DFT results

LDA predicts that tetragonal SnCdS2 in P4mm (remark: doubtful) has a density of states within about 0.2 eV of the Fermi level of 0.151 states/eV per atom.

PET-OMat-S (machine-learned potential) gives monoclinic SnWO5 in Cc (remark: without LO-TO splitting) a highest zone-center phonon of 935 cm⁻¹.

r2SCAN gives B1-MoN in Fm-3m (remark: doubtful: it includes the strain energy of another functional's geometry) an energy relative to the P63/mmc structure of 428.2 meV/atom.

PET-OMAD-S (machine-learned potential) gives monoclinic Cd4SSeTe2 in Pm (remark: without LO-TO splitting) a highest zone-center phonon of 261 cm⁻¹.

PBE+D3(BJ) gives SnCdO2 in P4mm (remark: doubtful: the cell is unstable against strain in DFT) an elastic constant C11 of 39.79 GPa, an elastic constant C12 of 62.92 GPa, an elastic constant C13 of 18.50 GPa, an elastic constant C33 of 30.65 GPa and an elastic constant C44 of -20.69 GPa.

PBE predicts that a sheet of HfTiSe4 (+2.25% biaxial strain in its plane) has an energy relative to the unstrained cell of 7.789 meV/atom and a mean in-plane stress, positive in tension of 1.557 N/m.

PBE0@PBE predicts that orthorhombic W2MoO9 in Cmmm has a calculated smallest direct gap of 3.209 eV.

PBEsol gives AgAsSSe in P21/m a mean distance from the As site to its 6 nearest neighbours of 2.647 Å.

SCAN gives tetragonal Re2Pb in I4/mmm a density of states within about 0.2 eV of the Fermi level of 0.642 states/eV per atom and a mean Fermi velocity of 4.778 10⁵ m/s.

PBE gives LiCl in P63/mmc a lowest optical phonon at the zone centre (negative if imaginary) of 110.1 cm⁻¹, a mean electronic relative permittivity of 2.960, a long-wavelength refractive index (mean over directions) of 1.720 and a birefringence (extraordinary less ordinary index) of -0.003. As measured, LiCl (Fm-3m) has a refractive index of 1.662 (at 589 nm, 298 K). As measured, LiCl (NaCl type, Fm-3m) has an electronic permittivity of 2.7 (infrared reflectivity oscillator fit).

MS2 predicts that Li2TaNbO6 in P4/m has an electron effective mass of 0.47 electron masses.

PET-OMat-S (machine-learned potential) gives monoclinic ScGaS2Se in P2/m a lowest optical phonon at the zone centre (negative if imaginary) of 64.17 cm⁻¹.

PBE predicts that hexagonal AuCu in P-6m2 has a density of states within about 0.2 eV of the Fermi level of 0.309 states/eV per atom and a mean Fermi velocity of 11.03 10⁵ m/s.

r2SCAN gives tetragonal WNbC2 in P4/mmm (at the lattice parameters of TaNbC2) a bulk modulus of 296 GPa.

PBEsol predicts that β-quartz SiO2 (+2% biaxial strain parallel to (10-10)) has an energy relative to the unstrained cell of 6.816 meV/atom and a mean in-plane stress, positive in tension of 4.101 GPa.

PET-MAD-S 1.6 (machine-learned potential) gives cubic K2SnBr6 in Fm-3m (-1% biaxial strain parallel to (110)) an energy relative to the unstrained cell of 0.616 meV/atom and a mean in-plane stress, positive in tension of -0.306 GPa.

PBEsol predicts that trigonal PbCdS2 in P3m1 has a volume of 29 Å³ per atom.

PBEsol gives rhombohedral Ga in R-3m a volume of 22 Å³ per atom. In experiments on Ga (Cmcm), the volume is 18.68 Å³/atom (257 K, diffraction).

PBE+SOC predicts that a two-dimensional (2D) nanosheet of Re2S3Se (remark: doubtful) has a work function of 4.6 eV.

HSE06@PBE gives rhombohedral GaAlO3 in R32 a calculated band gap of 5.5 eV. When GaAlO3 (alloy, R-3c) is measured, the band gap is 6.45 eV (film, XPS energy-loss onset).

PBE gives orthorhombic Au4PbSiP4 in Amm2 a volume of 21 Å³ per atom.

r2SCAN+rVV10 predicts that PdSe in P42/mmc has a volume of 22 Å³ per atom. In experiments on PdSe (P42/mbc), the volume is 19.50 Å³/atom (153 K, diffraction).

PBEsol gives monoclinic GeSiSb2O in Cc (+1% uniaxial strain parallel to [001]) a lattice constant a of 11.29 Å, a lattice constant b of 6.530 Å, a lattice constant c of 6.505 Å, a density of 4.989 g/cm³, a mean distance to the nearest neighbour of 2.082 Å and a shortest distance from O to its first shell of neighbours of 1.657 Å.

LDA gives PbZn4SeTe4 in R3m (on the lattice of PbCd4SeTe4) (remark: doubtful: the gap is so narrow that the bands may be crossed or inverted) a calculated smallest direct gap of 0.108 eV.

PET-OMat-S (machine-learned potential) gives hexagonal NbMo3N4 in P-6m2 (-0.5% biaxial strain parallel to (0001)) a volume of 10 Å³ per atom.

PBE+D3 gives wurtzite ZnO in P63mc (remark: doubtful: it includes the strain energy of another functional's geometry) an energy relative to the P42/mnm structure of -30.14 meV/atom.

rigid-ion Morse (force field) predicts that orthorhombic Ge3SiO8 in Immm (-3.6% uniaxial strain parallel to [100]) has a volume of 9 Å³ per atom.

CHGNet 0.3.0 (machine-learned potential) predicts that fluorite-type CoSi2 has a lowest optical phonon at the zone centre (negative if imaginary) of 56.61 cm⁻¹.

rev-vdW-DF2 predicts that rhombohedral Pb2SSe in R-3m has a formation energy of -0.7 eV per atom.

LDA predicts that tetragonal WSe3 in P4/mbm has a formation energy of 0.2 eV per atom.

PBE0 predicts that orthorhombic Pb2ZrTiO6 in Pmm2 (+0.75% biaxial strain parallel to (010)) has a calculated band gap of 4.1 eV.

MACE-MPA-0+D3(BJ) (machine-learned potential) gives tetragonal Ca2AlTaO6 in P4/mmm a formation energy of -3.2 eV per atom.